First-principles data

Crystal; Symmetry; System; Method; Remark; Result; measured
half-Heusler TiPdGe; -; neutral V_Ti, 48-atom supercell; HSE06; -; total magnetization of the cell 2 μ_B; -
TaNbAl2F10; C2/m; -; PBEsol; doubtful: it relaxed to a cell whose proportions differ from the given one's by over 8%; average volume per atom 12.2 Å³ per atom; -
Ba3SrTaNbO9; P3m1; -; MACE-MPA-0 (machine-learned potential); -; average volume per atom 16.2 Å³ per atom; -
La4Co2SiGe3; Cm, no. 8; -; r2SCAN; -; "average distance between Ge and its 2 nearest neighbours 2.528 Å; average distance between Si and its 2 nearest neighbours 2.364 Å"; -
Hf5Sb4; I4/m, no. 87; -; MS1; -; mean density of states in a window of roughly ±0.4 eV centred on EF 0.835 states/eV per atom; -
NbRh2Al; P4/mmm, no. 123; (110) surface, thickness t = 8.1 Å; r2SCAN+rVV10; doubtful: it includes the strain energy of another functional's geometry; surface energy γ 2.78 J m-2; -
Hf3Pt2PdZnIn2; Cm, no. 8; neutral Zn_i, 27-atom supercell; HSE06; -; mean density of states in a window of roughly ±0.4 eV centred on EF 0.247 states/eV per atom; -
LaRh6In5; Cmmm, no. 65; (010) surface, thickness t = 20.4 Å; HSE06; -; electron work function 4.51 eV; -
Mn2Ni4Zn3; C2/m, no. 12; -; AM05; -; "mean density of states in a window of roughly ±0.2 eV centred on EF 0.523 states/eV per atom; DOS spin polarization near EF 8.97 %; largest single-site spin moment (m_max) 3.021 μ_B"; -
KGaSe2; C2/c, no. 15; S_Se, on 1 of 16 sublattice sites; SCAN+rVV10; -; "computed largest energy gap near the Fermi level 2.837 eV; computed HOMO-LUMO gap 2.837 eV"; -
Zr5Te6; P-3m1, no. 164; W_Zr (site 2 of 4), on 1 of 15 sublattice sites; LDA; -; mean density of states in a window of roughly ±0.4 eV centred on EF 0.668 states/eV per atom; -
χ-Fe5C2; -; (001) surface, thickness t = 9.7 Å; r2SCAN; doubtful; surface energy γ 2.34 J m-2; -
Si4Ge3Sn; Amm2, no. 38; neutral V_Si (next to 2 Ge, 1 Si and 1 Sn), relative to the pure elements, supercell of 32 atoms; r2SCAN; -; defect formation energy 1.63 eV; -
CdZn2Se3; I-4m2; neutral Se vacancy (next to 2 Cd and 2 Zn), 30-atom cell, from the pure elements; PBEsol; -; defect formation energy 2.61 eV; -
YAlGeO5; Pbam, no. 55; Cd_Al, on 1 of 4 sublattice sites; AM05; doubtful; "total magnetization of the cell 0.499 μ_B; largest single-site spin moment (m_max) 0.082 μ_B"; -
Mo; -; -; SevenNet-0 (machine-learned potential); -; average volume per atom 15.9 Å³ per atom; volume = 15.58 Å³/atom (diffraction)
Li3H3N2; Pm, no. 6; -; HSE06; -; "computed largest energy gap near the Fermi level 3.366 eV; computed HOMO-LUMO gap 3.366 eV"; -
Hf4Pd2Ag5Au; I4mm, no. 107; -; PBEsol; -; formation enthalpy -0.37 eV/atom; -
Hf2TiMoN2; Amm2; (010) surface, 11.2 Å film; r2SCAN+D3(BJ)-ATM+SOC; -; surface energy γ 2.87 J m-2; -
RuRh2Co; P4/mmm; (110) surface, 7.5 Å film; LDA; -; net spin moment 0.41 μB/atom; -
HfNbCSn; P-3m1; (11-20) surface, 6.5 Å film; r2SCAN; -; "average distance from each atom to its closest neighbor 2.337 Å; height difference between the highest and lowest nuclei in the film 5.157 Å; shortest interatomic distance 2.096 Å"; -
NaCuS; P63/mmc, no. 194; neutral Na_Cu, relative to the pure elements, supercell of 24 atoms; r2SCAN+D4; -; defect formation energy -0.12 eV; -
RuOs2Pd4; C2/m; -; LDA; -; mean density of states in a window of roughly ±0.4 eV centred on EF 1.065 states/eV per atom; -
chalcopyrite ZnSnP2; I-42d, no. 122; N_P, on 1 of 16 sublattice sites; optB88-vdW; doubtful: it includes the strain energy of another functional's geometry; ΔE_sub 1.04 eV; -
TeSe2; C2, no. 5; 2D slab, 1L; LDA; -; reciprocal of the direction-averaged inverse hole effective mass 1.325 m_0; -
IrNiAg5; Cm, no. 8; -; HSE06; -; computed band gap 0.00 eV; -
full-Heusler MnCo2Si; -; -; PBEsol+DMFT; -; "largest persistent d-electron local moment in the paramagnet 3.272 μ_B; highest instantaneous on-site magnetic moment of the d electrons 3.478 μ_B"; -
LaCuO3; Pbcm, no. 57; -; HSE06; -; average volume per atom 13.8 Å³ per atom; LaCuO3 (P4/mmm): volume = 11.59 Å³/atom (diffraction)
Sn4Zn4Te3Se5; Cmm2; -; LDA; doubtful: it includes the strain energy of another functional's geometry; E_mix (ref. SnZnSe2 and SnZnTe2, both Pmn21) 21.73 meV atom⁻¹; -
Zr2MnRh; P4/mmm, no. 123; (110) surface, thickness t = 6.8 Å; r2SCAN; -; net spin moment 0.56 μB/atom; -
HfTiNi2Ge4; P4mm, no. 99; -; LDA; -; mean density of states in a window of roughly ±0.4 eV centred on EF 0.669 states/eV per atom; -
O′3-type Na3SbCo2O6; -; (010) surface, thickness t = 9.1 Å; r2SCAN; -; ionization potential (IP) 3.80 eV; -